Simulation summary

| Formula | Space group | System | measured | Functional | Result |
|---|---|---|---|---|---|
| Co2CuAs | Pnma | - | - | DFT (PBE) | a-axis length 6.603 Å; b lattice parameter 6.774 Å; unit-cell edge length c 4.570 Å |
| LaTe3 | Cmcm | -1% uniaxial strain parallel to [010] | LaTe3 (Cmcm): a = 4.404, c = 4.421 Å (single crystal, synchrotron X-ray diffraction, on the paper's own axes); unstrained LaTe3 (orthorhombic (pseudotetragonal), Cmcm): density 6.88 g/cm³ | PBE+D3(BJ) | a-axis length 4.388 Å; b lattice parameter 25.75 Å; unit-cell edge length c 4.374 Å; calculated density 7.012 g/cm^3; ⟨dNN⟩ 3.163 Å; min. Te–1NN distance 3.098 Å |